| Compound | Symmetry | Case | observed | Theory | Remark | Result |
|---|---|---|---|---|---|---|
| HgCd3Se2Te2 | R3m | -1% biaxial strain in the (10-10) plane | - | r2SCANh | - | theoretical E$_g$^dir 0.697 eV |
| K$_2$SrCd$_2$Te$_4$ | C2/m | under biaxial strain of -1.6% in the (010) plane | - | mBEEF | - | theoretical E$_g$^dir 1.820 eV |
| Ga$_6$AlSb$_6$As | R3m | P = 2 GPa | - | TASK | - | theoretical E$_g$^dir 0.185 eV |
| alpha-SrAl$_2$O$_4$ | - | - | band gap = 6.5 eV | RS-DDH | - | theoretical E$_g$^dir 7.602 eV |
| CuGa$_2$PS$_2$ | I$\bar{4}$m2 | ε_[001] = +1.5%, uniaxial | - | HSE06 | - | theoretical E$_g$^dir 1.612 eV; hole effective mass (harmonic mean over directions) 0.404 m₀ |
| ordered Cu$_2$Zn$_{0.5}$Cd$_{0.5}$GeSSe$_3$ | Cm | - | - | CAM-B3LYP | - | theoretical E$_g$^dir 3.694 eV |
| Cd$_2$Hf$_7$O$_{16}$ | R$\bar{3}$ | - | - | HSE06 | - | theoretical E$_g$^dir 4.373 eV |
| C$_{30}$H$_{20}$ | P$\bar{1}$ | - | - | r2SCAN+D4 | - | theoretical E$_g$^dir 1.598 eV |
| Rb$_2$SnClBr$_5$ | I4mm | - | - | DD-RSH-CAM | - | theoretical E$_g$^dir 4.161 eV |
| phenanthrene (C$_{14}$H$_{10}$) | - | P = 1 GPa | - | rVV10 | - | theoretical E$_g$^dir 2.600 eV |
| ordered Cd$_{0.25}$Zn$_{0.75}$S | I$\bar{4}$2m | - | Cd0.25Zn0.75S (alloy, P63mc): band gap = 3.2 eV (film, optical absorption) | HSE06 | - | theoretical E$_g$^dir 2.899 eV |
| Pb$_4$Sn$_3$S$_6$Se | Cm | uniaxial ε_[010] = +2%, ε$_⊥$ = 0 | - | HSE06 | doubtful: a control may not isolate what it is meant to, or may not be quite as described | theoretical E$_g$^dir 0.495 eV |